Simulation summary

Formula  Space group  Case  Functional  Result  experiment
Ba2CuAs2  Cmc21  -  GGA-PBEsol  formation energy -0.8 eV/atom  -
NaCd2AlTe4  I-42m  -  GGA-PBEsol  formation energy -0.5 eV/atom  -
PuTe  Pm-3m  -  GGA-PBEsol  net magnetic moment 3.0 μB/atom  -
HfZr2S2Se4  P3m1  -  r2SCAN+D3(BJ)  elastic constant C13 8.73 GPa; elastic constant C33 38.10 GPa; elastic constant C44 10.72 GPa; Poisson's ratio (Hill average) 0.219  -
Co2Pt7  Fmmm  -  EAM (force field)  volume 14 Å³/atom  -
PbF2  P4/nmm  -  PET-OMAD-S (machine-learned potential)  volume 15 Å³/atom  PbF2 (Fm-3m): volume 17.38 Å³/atom (diffraction)
BiSbO4  Cmc21  -  MACE-MPA-0+D3(BJ) (machine-learned potential)  volume 13 Å³/atom  BiSbO4 (C2/c): volume 12.86 Å³/atom (293 K, diffraction)
Ti2RuNi2Si5  P4mm  -  r2SCAN meta-GGA  density 5.951 g/cm³; mean distance to the nearest neighbour 2.519 Å  -
Mg2Cu3ZnS6  P2/m  -  r2SCAN meta-GGA  density 4.282 g/cm³; mean distance to the nearest neighbour 2.389 Å; lattice constant a 6.231 Å; lattice constant b 3.527 Å; lattice constant c 8.774 Å; β of the conventional cell 91.48 °  -
NbAg2  P6/mmm  +2.25% [0001]/[1-100] shear strain  HSE06 hybrid DFT  calculated band gap 0.0 eV  -
Au2Ga2C3  R3m  -  PET-MAD-S 1.6 (machine-learned potential)  volume 14 Å³/atom  -
chalcopyrite AgAlS2  -  biaxial ε_∥ = +1%, (100) plane  B1WC  calculated band gap 3.0 eV  unstrained AgAlS2 (chalcopyrite, I-42d): band gap 3.13 eV
Sn3Ge2Si  P3m1  -  GGA-PBEsol  calculated band gap 0.0 eV  -
IrAgPtNiAl4  Pmmm  -  PBEsol+DMFT  largest lasting moment of a d shell in the paramagnet 0.043 μB; largest instantaneous moment of a d shell 0.939 μB; mass enhancement of the quasiparticles 1.062  -
Sr2TeBr2  R-3m  -  r2SCAN+rVV10  hole mass (harmonic mean over directions) 0.734 m_e  -
RbCuWO4  I-4  biaxial ε_∥ = +3%, (001) plane  r2SCAN meta-GGA  calculated smallest direct gap 1.936 eV  -